At the HSE06 level, ilmenite zinc metastannate shows a theoretical maximum gap around the Fermi energy of 3.296 eV and a theoretical gap between the highest occupied and lowest unoccupied levels of 3.296 eV. Experimentally, ZnSnO3 (R-3) has a band gap of 3.7 eV (powder, optical absorption). At the r2SCAN level, the (100) surface of Nb6VPt (I4/mmm) (4.6 Å film) shows a mean nearest-neighbour (NN) spacing of 2.605 Å, an extent of the slab's atomic coordinates along the surface normal of 2.180 Å and a smallest interatomic separation of 2.487 Å.